Calculated properties

At the PET-MAD-S 1.6 (machine-learned potential) level, SnCa₂O₄ (#55) (biaxially strained by -1.5% in the (001) plane) shows a mean atomic volume of 13 A^3/atom. Measurements on unstrained SnCa2O4 (Pbam) find a volume of 13.02 Å³/atom (diffraction). According to r2SCAN, VNbWRu3 (P4mm) (-1.6% biaxial strain in the (001) plane) has an out-of-plane strain normal to (001) of 1.966 %.